## NbW3S4Se4 in R3m
PBE+D3(BJ) results
lattice parameter a: 6.532 Å
c lattice constant: 18.10 Å
ρ_calc: 8.108 g/cm³
mean nearest-neighbour distance: 2.454 Å
average interlayer spacing: 6.033 Å

## Pd5Au3 in I4/mmm
GGA-PBEsol results
highest Γ-point phonon frequency of the simulation cell: 207.9 cm^-1

## GeSb2STe3 in R3m, sheet, 1 layer
PBEsol+SOC results
remark: doubtful: it includes the strain energy of another functional's geometry
E_form: -0.12 eV/atom

## ordered GaP0.8Sb0.2 in Imm2, (100) surface plane, 8.0 Å film
HSE06@PBE results
ionization potential: 5.55 eV

## Cu2Ru5NbTa6 in Pm, neutral V(Ru) (site 1 of 5), 28-atom cell, from the pure elements
PET-OMat-S (machine-learned potential) results
formation energy E_f: 2.32 eV

## aluminum phosphate in I-4
PET-OMat-S (machine-learned potential) results
mean atomic volume: 16.1 Å³/atom
experiment: AlPO4 (P3221): volume = 12.88 Å³/atom (298 K, diffraction)

## ordered In0.25Al0.75As in Cm, (010) surface plane, 8.2 Å film
PET-OMAD-S (machine-learned potential) results
γ_surf: 0.63 J/m^2

## Si in Ia-3, (110) surface, 14.1 Å film, hydrogen-capped
GGA-PBE results
ionization potential: 4.31 eV